Computed values

At the r²SCAN+rVV10 level, Pb2PtI6 (C2/m, #12) shows a net magnetic moment μ of 0.00 μ_B/atom. According to r²SCAN+rVV10, HfPtGe (Pnma, #62) has a volume of 16.6 Å³/atom. At the DFT (r2SCAN) level, Fe3NiN (Pm-3m) shows a volume of 10.7 Å³/atom. At the DFT (PBE) level, PtSnS (Pmn21, #31) shows an enthalpy of formation of -0.55 eV per atom. At the DFT (r2SCAN) level, HfIr (Cmcm, #63) shows a volume of 17.8 Å³/atom. At the DFT (r2SCAN) level, PbCu(OH)4 (P1, #1) (remark: the magnetic order is undecided) shows a site magnetic moment (max.) of 0.66 μ_B, a magnetization of 0.11 T and an energy by which FM order is favored over the best competing order of 0.0 meV per magnetic atom. According to DFT (r2SCAN), Be2GeO4 (R-3) has a volume of 9.4 Å³/atom. At the DFT (r2SCAN) level, NaTl2In (Fm-3m, #225) shows a net magnetic moment μ of 0.00 μ_B/atom. According to r²SCAN+rVV10, TlMgBr3 (Pnma, #62) has a crystallographic density Dx of 5.46 g/cm^3, an energy relative to competing phases of 36 meV atom⁻¹ and a cohesive energy (E_coh) of 3.11 eV per atom. According to DFT (r2SCAN), Na2PuF6 (Immm, #71) has a volume of 13.6 Å³/atom. According to a Pourbaix diagram (r²SCAN+D4, with tabulated energies of ions and oxides), TaSbO3 (C2/m, #12) has a maximum fraction of atoms other than O and H dissolved or released as gas at pH 1 between −0.7 and 0.7 V of 50 %, a V(O-containing solid products)/V(parent) at maximum ΔG_pbx over −0.7 to 0.7 V, pH 1 of 0.0 and a worst-case Pourbaix instability (pH = 1, E = −0.7 to 0.7 V) of 0.51 eV per atom. According to DFT (r2SCAN), Cd4SnBi4 (I-4, #82) has a net magnetic moment μ of 0.00 μ_B/atom. At the DFT (PBE) level, V2WReB4 (Imm2) shows a crystallographic density Dx of 11.09 g/cm^3, an energy relative to competing phases of 16 meV atom⁻¹, a cohesive energy (E_coh) of 7.12 eV per atom and a density of states at the Fermi level of 0.41 per eV per atom. At the DFT (r2SCAN) level, YbGaGe (P63/mmc, #194) shows a crystallographic density Dx of 8.31 g/cm^3, an energy relative to competing phases of -28 meV atom⁻¹, a cohesive energy (E_coh) of 3.58 eV per atom and a density of states at the Fermi level of 0.43 per eV per atom. At the DFT (PBE) level, NiNb3Se6 (P6322, #182) shows a crystallographic density Dx of 6.78 g/cm^3, an energy relative to competing phases of 4 meV atom⁻¹, a cohesive energy (E_coh) of 4.93 eV per atom and a density of states at the Fermi level of 0.46 per eV per atom. At the DFT (r2SCAN) level, BaFeNiAs2 (P4/nmm) shows a net magnetic moment μ of 0.00 μ_B/atom. At the DFT (r2SCAN) level, CeNi2P2 (I4/mmm, #139) shows a crystallographic density Dx of 7.20 g/cm^3, an energy relative to competing phases of 36 meV atom⁻¹, a cohesive energy (E_coh) of 5.08 eV per atom and a density of states at the Fermi level of 0.48 per eV per atom. At the hybrid DFT (HSE06) level, SmCl2F (C2/c) (remark: 4f levels left out) shows a computed bandgap energy of 6.28 eV. According to DFT (r2SCAN), Sr2CoO4 (P21/m, #11) has a site magnetic moment (max.) of 2.93 μ_B, a magnetization of 0.00 T and an energy by which FM order is favored over the best competing order of -15 meV per magnetic atom. According to DFT (r2SCAN), GdRu3B2 (P6/mmm, #191) has a shear modulus of elasticity of 100 GPa and a Young's modulus (Y) of 262 GPa. According to DFT (r2SCAN), MnRhZn (Imm2, #44) has an enthalpy of formation of -0.41 eV per atom. At the hybrid DFT (HSE06) level, Cs2Na2SiSe4 (Ibam, #72) shows a computed min. direct gap of 3.47 eV. According to r²SCAN+rVV10, NaAg2Sb (I-42d, #122) has an enthalpy of formation of 0.08 eV per atom. According to DFT (r2SCAN), Li7Lu3Cu2As6 (P-3m1, #164) has an enthalpy of formation of -1.00 eV per atom.